Calculated properties

AlN, -0.8% biaxial strain in the (0001) plane
functional: DFT-LDA
energy relative to the unstrained cell: 2.222 meV/atom
mean in-plane stress, positive in tension: -3.915 GPa

TaWMoN3 in P-6
functional: MACE-MPA-0 (machine-learned potential)
remark: without LO-TO splitting
highest zone-center phonon: 540 cm-1

YCo3B2 in P6/mmm, +1% biaxial strain in the (0001) plane
functional: DFT (PBE)
lattice constant a: 5.050 Å
lattice constant c: 2.994 Å
density: 7.213 g/cm³
mean distance to the nearest neighbour: 2.227 Å
shortest distance from Y to its first shell of neighbours: 2.916 Å
longest distance from Y to its first shell of neighbours: 2.994 Å
expt.: unstrained YCo3B2 (P6/mmm): a = 5.02, c = 3.027 Å (polycrystal, X-ray diffraction)

HfSSe in P21/m, no. 11
functional: DFT-LDA
calculated smallest direct gap: 0.521 eV

SnTi2Ba3O9 in Amm2, no. 38
functional: r²SCAN+rVV10
remark: doubtful: it includes the strain energy of another functional's geometry
formation energy: -3.21 eV/atom

VScSiGe in Pmc21, no. 26, -1.6% biaxial strain in the (100) plane
functional: DFT (PBEsol)
lattice constant a: 3.748 Å
lattice constant b: 4.985 Å
lattice constant c: 6.561 Å
density: 5.327 g/cm³
mean distance to the nearest neighbour: 2.509 Å
shortest distance from Sc to its first shell of neighbours: 2.555 Å

Cu5Ni in C2/m, no. 12, -2% biaxial strain in the (001) plane
functional: DFT-LDA
volume: 10.5 Å³/atom

ZrCrAgTe4 in P2/m, no. 10
functional: DFT (PBE)
largest spin moment on one atom: 2.837 μB

Al2NP in R3m, -1.2% biaxial strain in the (0001) plane
functional: DFT-LDA
volume: 14.4 Å³/atom

In2ZnS4 in I-4, no. 82
functional: PBE+D3
lowest optical phonon at the zone centre (negative if imaginary): 83.67 cm⁻¹

ReBaO3 in Pm-3m, no. 221, +1.5% biaxial strain in the (111) plane
functional: MACE-MPA-0 (machine-learned potential)
energy relative to the unstrained cell: 4.152 meV/atom
mean in-plane stress, positive in tension: 3.301 GPa

Sn2TeSSe2, isolated sheet, +1.5% biaxial strain in its plane
functional: HSEsol
remark: doubtful
work function: 5.62 eV

V2O2Se in I41md, at 4.5 GPa
functional: rSCAN
magnetic moment: 0.62 μB/atom

WOSe in P-6m2, no. 187, -3% uniaxial strain along [0001]
functional: rev-vdW-DF2
volume: 15.3 Å³/atom

AlAgPtRu2 in I4mm, no. 107, +4.5% uniaxial strain along [110], other dimensions held
functional: DFT (PBEsol)
density of states within about 0.2 eV of the Fermi level: 1.180 states/eV per atom
uniaxial stress, positive in tension: 13.13 GPa

Mg in Fm-3m, no. 225
functional: DFT (PBEsol)
density: 1.778 g/cm³
mean distance to the nearest neighbour: 3.178 Å
lattice constant a: 4.495 Å
shortest distance from Mg to another atom: 3.178 Å
expt.: Mg (P63/mmc): density 1.74 g/cm³ (cast)

AgLi2 in P6/mmm, no. 191, on the lattice of Li2Pd
functional: PET-OMat-S (machine-learned potential)
remark: without LO-TO splitting
highest zone-center phonon: 477 cm-1

Cu3Co2 in R-3m, no. 166
functional: DFT (PBEsol)
calculated band gap: 0.00 eV

KLaRu2O6 in P4/mmm, -3% biaxial strain in the (100) plane
functional: DFT (PBEsol)
lattice constant c: 7.411 Å
density: 6.886 g/cm³
mean distance to the nearest neighbour: 2.058 Å
shortest distance from K to its first shell of neighbours: 2.785 Å
longest distance from K to its first shell of neighbours: 2.884 Å
strain normal to the (100) plane: 2.408 %

zincblende GaN, +1.5% biaxial strain in the (001) plane
functional: MACE-MPA-0 (machine-learned potential)
volume: 11.8 Å³/atom
expt.: unstrained GaN (P63mc): volume 11.52 Å³/atom (diffraction)

CrTa2B2 in P4/mbm, no. 127
functional: DFT (PBE)
formation energy: -0.70 eV/atom

Cs2HfI6 in Fm-3m
functional: DFT (PBE)
volume: 48.1 Å³/atom
expt.: volume 43.46 Å³/atom (diffraction)

GeZrBi2Br2, isolated sheet
functional: vdW-DF-cx
remark: doubtful
density of states within about 0.2 eV of the Fermi level: 0.536 states/eV per atom

PbSr3F8 in Cmmm, no. 65
functional: PET-MAD-S 1.6 (machine-learned potential)
shear modulus (Hill average): 33.25 GPa
Young's modulus (Hill average): 86.79 GPa
Poisson's ratio (Hill average): 0.305
longitudinal speed of sound in a polycrystal: 4.767 km/s
transverse speed of sound in a polycrystal: 2.524 km/s
elastic Debye temperature: 330.0 K